Calculated properties

| compound | space group | theory | result | measured |
|---|---|---|---|---|
| Al7Ni | #139 | MACE-MPA-0 (machine-learned potential) | elastic stiffness c44 23.71 GPa | - |
| PtNiSi | P3m1 | PET-OMat-S (machine-learned potential) | elastic stiffness c44 59.37 GPa | - |
| ordered Hg0.5Zn0.5Se0.5Te0.5 | #160 | SevenNet-l3i5 (machine-learned potential) | elastic stiffness c44 12.73 GPa; Poisson's ratio νH in the Hill approximation 0.337; longitudinal acoustic velocity (polycrystalline average) 3.069 km/s; polycrystalline transverse sound velocity 1.522 km/s; Debye temperature derived from elastic moduli 163.6 K | - |
| BaHfSbBi | R3m | PET-OMat-S (machine-learned potential) | elastic stiffness c44 38.45 GPa; Poisson's ratio νH in the Hill approximation 0.279; longitudinal acoustic velocity (polycrystalline average) 3.135 km/s; polycrystalline transverse sound velocity 1.736 km/s; Debye temperature derived from elastic moduli 178.5 K | - |
| ZrAs2S6 | #84 | PBE | elastic stiffness c44 3.91 GPa; Γ-point frequency of the computational cell's topmost phonon branch 443.6 1/cm; Poisson's ratio νH in the Hill approximation 0.287; longitudinal acoustic velocity (polycrystalline average) 2.867 km/s; polycrystalline transverse sound velocity 1.567 km/s; Debye temperature derived from elastic moduli 169.0 K | - |
| ordered HfSn0.5Si0.5O4 | #119 | SevenNet-0+D3(BJ) (machine-learned potential) | elastic stiffness c44 42.98 GPa; Poisson's ratio νH in the Hill approximation 0.353; longitudinal acoustic velocity (polycrystalline average) 6.278 km/s; polycrystalline transverse sound velocity 2.995 km/s; Debye temperature derived from elastic moduli 438.1 K | - |
| ordered Hf0.5Zr0.5N | #187 | PET-OMAD-S (machine-learned potential) | elastic stiffness c44 140.3 GPa | - |
| Ta3Nb2VN6 | P321 | PET-OMAD-S (machine-learned potential) | elastic stiffness c44 187.9 GPa; Γ-point frequency of the computational cell's topmost phonon branch 691.6 1/cm; mixing energy relative to TaNbN2 and TaVN2 in the P321 structure -4.431 meV/atom | - |
| V2Nb2TaN5 | #156 | PET-MAD-S 1.6 (machine-learned potential) | elastic stiffness c44 215.4 GPa; Poisson's ratio νH in the Hill approximation 0.178 | - |
| GaLiAsI | #160 | MACE-MPA-0 (machine-learned potential) | elastic stiffness c44 10.60 GPa | - |
| SnSi5C6 | #156 | SevenNet-l3i5+D3(BJ) (machine-learned potential) | elastic stiffness c44 96.68 GPa; Poisson's ratio νH in the Hill approximation 0.275; Vickers hardness (empirical model) 17.15 GPa | - |
| Hf3C2N | #139 | PET-OMat-S (machine-learned potential) | elastic stiffness c44 163.8 GPa; Poisson's ratio νH in the Hill approximation 0.205; longitudinal acoustic velocity (polycrystalline average) 6.116 km/s; polycrystalline transverse sound velocity 3.724 km/s; Debye temperature derived from elastic moduli 531.4 K | - |
| GaAlInScO6 | #146 | PBEsol | elastic stiffness c44 87.49 GPa; Γ-point frequency of the computational cell's topmost phonon branch 669.3 1/cm; mixing energy relative to ScInGa2O6 and ScInAl2O6 in the R3 structure -0.518 meV/atom; Poisson's ratio νH in the Hill approximation 0.304; longitudinal acoustic velocity (polycrystalline average) 7.589 km/s; polycrystalline transverse sound velocity 4.029 km/s | - |
| NbAlMg2O6 | #146 | SevenNet-0 (machine-learned potential) | elastic stiffness c44 62.72 GPa | - |
| TaSiC2 | R3m | PET-OMat-S (machine-learned potential) | elastic stiffness c44 54.25 GPa | - |
| AuCuSb2 | P-3m1 | PET-OMat-S (machine-learned potential) | elastic stiffness c44 18.81 GPa; Poisson's ratio νH in the Hill approximation 0.390; longitudinal acoustic velocity (polycrystalline average) 3.278 km/s; polycrystalline transverse sound velocity 1.393 km/s; Debye temperature derived from elastic moduli 167.2 K | - |
| FeAgAs | #129 | PBE | elastic stiffness c44 24.36 GPa; Poisson's ratio νH in the Hill approximation 0.352; longitudinal acoustic velocity (polycrystalline average) 4.444 km/s; polycrystalline transverse sound velocity 2.124 km/s; Debye temperature derived from elastic moduli 283.3 K | - |
| InScO3 | R3c | MACE-MPA-0 (machine-learned potential) | elastic stiffness c44 70.88 GPa | - |
| chalcopyrite AlCuSe2 | #122 | r²SCAN | elastic stiffness c44 43.33 GPa; Poisson's ratio νH in the Hill approximation 0.309; longitudinal acoustic velocity (polycrystalline average) 4.887 km/s; polycrystalline transverse sound velocity 2.570 km/s; Debye temperature derived from elastic moduli 307.1 K | - |
| Ga3PAsSb | #156 | PET-MAD-S 1.6+D3(BJ) (machine-learned potential) | elastic stiffness c44 35.31 GPa; Poisson's ratio νH in the Hill approximation 0.248; Vickers hardness (empirical model) 5.845 GPa; longitudinal acoustic velocity (polycrystalline average) 4.736 km/s; polycrystalline transverse sound velocity 2.742 km/s; Debye temperature derived from elastic moduli 316.4 K | - |
| Al3N2P | P3m1 | SevenNet-0 (machine-learned potential) | elastic stiffness c44 43.12 GPa; Poisson's ratio νH in the Hill approximation 0.323; Vickers hardness (empirical model) 7.687 GPa | - |
| LuYO3 | #161 | MACE-MPA-0 (machine-learned potential) | elastic stiffness c44 73.52 GPa; Poisson's ratio νH in the Hill approximation 0.293; longitudinal acoustic velocity (polycrystalline average) 5.733 km/s; polycrystalline transverse sound velocity 3.101 km/s; Debye temperature derived from elastic moduli 425.3 K | - |
| ZnCdMgO3 | #156 | SevenNet-l3i5 (machine-learned potential) | elastic stiffness c44 51.51 GPa | - |
| AlYO3 | #155 | PBE | elastic stiffness c44 69.03 GPa; Γ-point frequency of the computational cell's topmost phonon branch 679.5 1/cm; Poisson's ratio νH in the Hill approximation 0.312; longitudinal acoustic velocity (polycrystalline average) 7.594 km/s; polycrystalline transverse sound velocity 3.972 km/s; Debye temperature derived from elastic moduli 583.8 K | AlYO3 (Pnma): longitudinal speed of sound 8.127 km/s (isotropic value from measured K); AlYO3 (perovskite structure, Pnma): transverse speed of sound 4.57 km/s (polycrystal) |
| AlInSe3 | #161 | PET-OMat-S+D3(BJ) (machine-learned potential) | elastic stiffness c44 22.86 GPa; Poisson's ratio νH in the Hill approximation 0.325; longitudinal acoustic velocity (polycrystalline average) 4.383 km/s; polycrystalline transverse sound velocity 2.234 km/s; Debye temperature derived from elastic moduli 263.1 K | - |
| TaScO4 | #119 | SevenNet-l3i5+D3(BJ) (machine-learned potential) | elastic stiffness c44 26.94 GPa; Poisson's ratio νH in the Hill approximation 0.373; longitudinal acoustic velocity (polycrystalline average) 6.357 km/s; polycrystalline transverse sound velocity 2.859 km/s; Debye temperature derived from elastic moduli 404.9 K | - |
| CuPt-ordered In0.5Ga0.5P | #160 | PBE | elastic stiffness c44 34.44 GPa; Poisson's ratio νH in the Hill approximation 0.256; longitudinal acoustic velocity (polycrystalline average) 5.198 km/s; polycrystalline transverse sound velocity 2.976 km/s; Debye temperature derived from elastic moduli 342.9 K | - |
| beta-Sn3N4 | #176 | PET-MAD-S 1.6 (machine-learned potential) | elastic stiffness c44 30.80 GPa; Poisson's ratio νH in the Hill approximation 0.367; Vickers hardness (empirical model) 5.097 GPa; longitudinal acoustic velocity (polycrystalline average) 5.242 km/s; polycrystalline transverse sound velocity 2.405 km/s; Debye temperature derived from elastic moduli 315.3 K | Sn3N4 (Fd-3m): Vickers hardness 11 GPa (load 1 N) |
| ordered PbSe0.8Te0.2 | #166 | PET-OMat-S (machine-learned potential) | elastic stiffness c44 34.80 GPa; Poisson's ratio νH in the Hill approximation 0.285; longitudinal acoustic velocity (polycrystalline average) 3.025 km/s; polycrystalline transverse sound velocity 1.659 km/s; Debye temperature derived from elastic moduli 175.2 K | - |
| AlGaO3 | #155 | PBE | elastic stiffness c44 94.84 GPa; Poisson's ratio νH in the Hill approximation 0.279; longitudinal acoustic velocity (polycrystalline average) 8.427 km/s; polycrystalline transverse sound velocity 4.663 km/s; Debye temperature derived from elastic moduli 732.4 K | - |
| Zn2CdTeSe2 | #156 | PET-OMat-S+D3(BJ) (machine-learned potential) | elastic stiffness c44 17.46 GPa; Γ-point frequency of the computational cell's topmost phonon branch 223.9 1/cm; mixing energy relative to CdZn2Se3 and CdZn2Te3 in the P3m1 structure 11.54 meV/atom | - |
| NbTaC | #156 | PET-MAD-S 1.6 (machine-learned potential) | elastic stiffness c44 68.18 GPa | - |